Calculations on ScLiO$_{2}$ (I4$_{1}$/amd, tetragonal) with DFT-r2SCAN yield a κ$_{ph}$,a (300 K, r2SCAN BTE) of 5.91 W/m·K, a b-axis lattice thermal conductivity at 300 K from the Boltzmann transport equation with r2SCAN of 5.91 W/m·K, a r2SCAN BTE lattice thermal conductivity along c at 300 K of 5.65 W/m·K, a Λ$_{50}$ at 300 K (phonon BTE, r2SCAN) of 38.4 nm, a r2SCAN-BTE orientationally averaged lattice thermal conductivity at 300 K in the isotopically pure limit of 5.85 W/m·K and a four-phonon contribution to the total scattering rate of heat-carrying phonons at 300 K (BTE, r2SCAN) of 28.8 %. Calculations on SnGa$_{5}$La$_{3}$O$_{14}$ (P321, trigonal) with DFT-r2SCAN yield a κ$_{ph}$,a (300 K, r2SCAN BTE) of 1.07 W/m·K, a b-axis lattice thermal conductivity at 300 K from the Boltzmann transport equation with r2SCAN of 1.07 W/m·K, a r2SCAN BTE lattice thermal conductivity along c at 300 K of 1.58 W/m·K, a Λ$_{50}$ at 300 K (phonon BTE, r2SCAN) of 1.7 nm, a r2SCAN-BTE orientationally averaged lattice thermal conductivity at 300 K in the isotopically pure limit of 1.24 W/m·K and a four-phonon contribution to the total scattering rate of heat-carrying phonons at 300 K (BTE, r2SCAN) of 20.0 %. With DFT-r2SCAN, we obtain for PdLi$_{2}$O$_{2}$ (Immm, orthorhombic) a κ$_{ph}$,a (300 K, r2SCAN BTE) of 37.38 W/m·K, a b-axis lattice thermal conductivity at 300 K from the Boltzmann transport equation with r2SCAN of 13.34 W/m·K, a r2SCAN BTE lattice thermal conductivity along c at 300 K of 16.69 W/m·K, a Λ$_{50}$ at 300 K (phonon BTE, r2SCAN) of 43.5 nm, a r2SCAN-BTE orientationally averaged lattice thermal conductivity at 300 K in the isotopically pure limit of 23.37 W/m·K and a four-phonon contribution to the total scattering rate of heat-carrying phonons at 300 K (BTE, r2SCAN) of 8.2 %. As measured, CuInTe2 (I-42d) has a thermal conductivity of 4.9 W/(m K) (chalcopyrite, 300 K) and a thermal conductivity of 5.64 W/(m K) (polycrystal, 295 K, less the electrons' part, laser flash). With r2SCAN+rVV10, we obtain for CuInTe2 (I-42d) a κ$_{ph}$,a (300 K, r2SCAN BTE) of 8.20 W/m·K, a b-axis lattice thermal conductivity at 300 K from the Boltzmann transport equation with r2SCAN of 8.20 W/m·K, a r2SCAN BTE lattice thermal conductivity along c at 300 K of 8.03 W/m·K, a Λ$_{50}$ at 300 K (phonon BTE, r2SCAN) of 139.8 nm, a r2SCAN-BTE orientationally averaged lattice thermal conductivity at 300 K in the isotopically pure limit of 8.25 W/m·K and a four-phonon contribution to the total scattering rate of heat-carrying phonons at 300 K (BTE, r2SCAN) of 18.6 %. Calculations on SnFe$_{2}$S$_{4}$ (Pnma, orthorhombic) with DFT-r2SCAN (remark: without scattering by spins) yield a κ$_{ph}$,a (300 K, r2SCAN BTE) of 0.78 W/m·K, a b-axis lattice thermal conductivity at 300 K from the Boltzmann transport equation with r2SCAN of 1.07 W/m·K, a r2SCAN BTE lattice thermal conductivity along c at 300 K of 1.19 W/m·K, a r2SCAN-BTE orientationally averaged lattice thermal conductivity at 300 K in the isotopically pure limit of 1.02 W/m·K and a κ$_{L}$ along the highest-κ direction at 300 K (r2SCAN, BTE) of 1.19 W/m·K. With DFT-r2SCAN, we obtain for Si2BP (I-42d) a κ$_{ph}$,a (300 K, r2SCAN BTE) of 161.39 W/m·K, a b-axis lattice thermal conductivity at 300 K from the Boltzmann transport equation with r2SCAN of 161.39 W/m·K, a r2SCAN BTE lattice thermal conductivity along c at 300 K of 164.79 W/m·K, a Λ$_{50}$ at 300 K (phonon BTE, r2SCAN) of 461.2 nm, a r2SCAN-BTE orientationally averaged lattice thermal conductivity at 300 K in the isotopically pure limit of 173.26 W/m·K and a four-phonon contribution to the total scattering rate of heat-carrying phonons at 300 K (BTE, r2SCAN) of 4.0 %. Calculations on Ga$_{2}$MgTe$_{4}$ (I$\bar{4}$, tetragonal) with r2SCAN+rVV10 yield a κ$_{ph}$,a (300 K, r2SCAN BTE) of 3.66 W/m·K, a b-axis lattice thermal conductivity at 300 K from the Boltzmann transport equation with r2SCAN of 3.66 W/m·K, a r2SCAN BTE lattice thermal conductivity along c at 300 K of 5.02 W/m·K, a Λ$_{50}$ at 300 K (phonon BTE, r2SCAN) of 77.4 nm, a r2SCAN-BTE orientationally averaged lattice thermal conductivity at 300 K in the isotopically pure limit of 4.20 W/m·K and a four-phonon contribution to the total scattering rate of heat-carrying phonons at 300 K (BTE, r2SCAN) of 8.7 %. Calculations on skutterudite Rh$_{2}$Ge$_{3}$Se$_{3}$ with DFT-r2SCAN yield a κ$_{ph}$,a (300 K, r2SCAN BTE) of 9.51 W/m·K, a b-axis lattice thermal conductivity at 300 K from the Boltzmann transport equation with r2SCAN of 9.51 W/m·K, a r2SCAN BTE lattice thermal conductivity along c at 300 K of 9.62 W/m·K, a Λ$_{50}$ at 300 K (phonon BTE, r2SCAN) of 105.2 nm, a r2SCAN-BTE orientationally averaged lattice thermal conductivity at 300 K in the isotopically pure limit of 9.97 W/m·K and a four-phonon contribution to the total scattering rate of heat-carrying phonons at 300 K (BTE, r2SCAN) of 3.0 %. With DFT-r2SCAN, we obtain for NbCoO$_{4}$ (C2/m, monoclinic) a κ$_{ph}$,a (300 K, r2SCAN BTE) of 23.53 W/m·K, a b-axis lattice thermal conductivity at 300 K from the Boltzmann transport equation with r2SCAN of 31.18 W/m·K, a r2SCAN BTE lattice thermal conductivity along c at 300 K of 24.09 W/m·K, a Λ$_{50}$ at 300 K (phonon BTE, r2SCAN) of 103.6 nm, a r2SCAN-BTE orientationally averaged lattice thermal conductivity at 300 K in the isotopically pure limit of 26.27 W/m·K and a four-phonon contribution to the total scattering rate of heat-carrying phonons at 300 K (BTE, r2SCAN) of 2.5 %. With DFT-r2SCAN, we obtain for MgBeSi2P4 (I-4) a κ$_{ph}$,a (300 K, r2SCAN BTE) of 35.93 W/m·K, a b-axis lattice thermal conductivity at 300 K from the Boltzmann transport equation with r2SCAN of 35.93 W/m·K, a r2SCAN BTE lattice thermal conductivity along c at 300 K of 37.16 W/m·K, a Λ$_{50}$ at 300 K (phonon BTE, r2SCAN) of 207.0 nm, a r2SCAN-BTE orientationally averaged lattice thermal conductivity at 300 K in the isotopically pure limit of 37.34 W/m·K and a four-phonon contribution to the total scattering rate of heat-carrying phonons at 300 K (BTE, r2SCAN) of 5.9 %. Calculations on AgGaTeSe (Cc) with r2SCAN+rVV10 yield a κ$_{ph}$,a (300 K, r2SCAN BTE) of 0.98 W/m·K, a b-axis lattice thermal conductivity at 300 K from the Boltzmann transport equation with r2SCAN of 0.92 W/m·K, a r2SCAN BTE lattice thermal conductivity along c at 300 K of 0.98 W/m·K, a Λ$_{50}$ at 300 K (phonon BTE, r2SCAN) of 14.8 nm, a r2SCAN-BTE orientationally averaged lattice thermal conductivity at 300 K in the isotopically pure limit of 0.95 W/m·K and a four-phonon contribution to the total scattering rate of heat-carrying phonons at 300 K (BTE, r2SCAN) of 25.3 %. With DFT-r2SCAN, we obtain for ZnInAsTe (R3m) a κ$_{ph}$,a (300 K, r2SCAN BTE) of 12.58 W/m·K, a b-axis lattice thermal conductivity at 300 K from the Boltzmann transport equation with r2SCAN of 12.58 W/m·K, a r2SCAN BTE lattice thermal conductivity along c at 300 K of 10.14 W/m·K, a Λ$_{50}$ at 300 K (phonon BTE, r2SCAN) of 184.6 nm, a r2SCAN-BTE orientationally averaged lattice thermal conductivity at 300 K in the isotopically pure limit of 11.95 W/m·K and a four-phonon contribution to the total scattering rate of heat-carrying phonons at 300 K (BTE, r2SCAN) of 13.7 %. With DFT-r2SCAN, we obtain for CrNa$_{4}$O$_{5}$ (I4, tetragonal) a κ$_{ph}$,a (300 K, r2SCAN BTE) of 3.18 W/m·K, a b-axis lattice thermal conductivity at 300 K from the Boltzmann transport equation with r2SCAN of 3.18 W/m·K, a r2SCAN BTE lattice thermal conductivity along c at 300 K of 2.67 W/m·K, a Λ$_{50}$ at 300 K (phonon BTE, r2SCAN) of 14.0 nm, a r2SCAN-BTE orientationally averaged lattice thermal conductivity at 300 K in the isotopically pure limit of 3.02 W/m·K and a four-phonon contribution to the total scattering rate of heat-carrying phonons at 300 K (BTE, r2SCAN) of 13.5 %. Calculations on Cu2InAlSe4 (I-4) with r2SCAN+rVV10 yield a κ$_{ph}$,a (300 K, r2SCAN BTE) of 5.45 W/m·K, a b-axis lattice thermal conductivity at 300 K from the Boltzmann transport equation with r2SCAN of 5.45 W/m·K, a r2SCAN BTE lattice thermal conductivity along c at 300 K of 5.53 W/m·K, a Λ$_{50}$ at 300 K (phonon BTE, r2SCAN) of 183.4 nm, a r2SCAN-BTE orientationally averaged lattice thermal conductivity at 300 K in the isotopically pure limit of 5.51 W/m·K and a four-phonon contribution to the total scattering rate of heat-carrying phonons at 300 K (BTE, r2SCAN) of 16.0 %. Calculations on Cd2TeS (R3m) with r2SCAN+rVV10 yield a κ$_{ph}$,a (300 K, r2SCAN BTE) of 3.72 W/m·K, a b-axis lattice thermal conductivity at 300 K from the Boltzmann transport equation with r2SCAN of 3.72 W/m·K, a r2SCAN BTE lattice thermal conductivity along c at 300 K of 3.24 W/m·K, a Λ$_{50}$ at 300 K (phonon BTE, r2SCAN) of 55.2 nm, a r2SCAN-BTE orientationally averaged lattice thermal conductivity at 300 K in the isotopically pure limit of 3.61 W/m·K and a four-phonon contribution to the total scattering rate of heat-carrying phonons at 300 K (BTE, r2SCAN) of 33.9 %. Experimentally, BiOCl (P4/nmm) has a thermal conductivity of 1.2 W/(m K) (polycrystal, in the basal plane, 295 K). With r2SCAN+rVV10, we obtain for tetragonal BiOCl a κ$_{ph}$,a (300 K, r2SCAN BTE) of 5.30 W/m·K, a b-axis lattice thermal conductivity at 300 K from the Boltzmann transport equation with r2SCAN of 5.30 W/m·K, a r2SCAN BTE lattice thermal conductivity along c at 300 K of 1.41 W/m·K, a Λ$_{50}$ at 300 K (phonon BTE, r2SCAN) of 13.1 nm, a r2SCAN-BTE orientationally averaged lattice thermal conductivity at 300 K in the isotopically pure limit of 4.04 W/m·K and a four-phonon contribution to the total scattering rate of heat-carrying phonons at 300 K (BTE, r2SCAN) of 9.2 %.